We ran DFT (LDA) on TiNbC2 (P4/mmm) and found that its mean atomic volume is 10 Å^3/atom.
We ran BLYP on Nb2CGa MAX phase (P63/mmc) and found that its mean atomic volume is 15 Å^3/atom.
When CSi7 (P-4m2) is calculated with GFN1-xTB (tight binding), the mean atomic volume is 19 Å^3/atom.
When Li3Cu (Pm-3m) is calculated with DFT-PBEsol, the mean atomic volume is 15 Å^3/atom.
We ran PET-OMat-S (machine-learned potential) on rutile tin dioxide (P4_2/mnm) ((001) plane strained biaxially by +3%) and found that its mean atomic volume is 13 Å^3/atom. In experiments on unstrained SnO2 (P42/mnm), the volume is 11.92 Å³/atom (diffraction).
We ran DFT-r2SCAN on rock-salt hafnium nitride ((110) plane strained biaxially by -1.2%) and found that its mean atomic volume is 11 Å^3/atom. In the lab, unstrained HfN (Fm-3m) shows a volume of 11.53 Å³/atom (diffraction).
When ordered Na0.5Li0.5H (P4/mmm) is calculated with DFT-PBEsol, the mean atomic volume is 11 Å^3/atom.
When fcc Ca (Fm-3m) (at 3 GPa) is calculated with DFT-PBEsol, the mean atomic volume is 35 Å^3/atom. Measurements on Ca (Fm-3m) at ambient pressure find a volume of 43.93 Å³/atom (298 K, diffraction).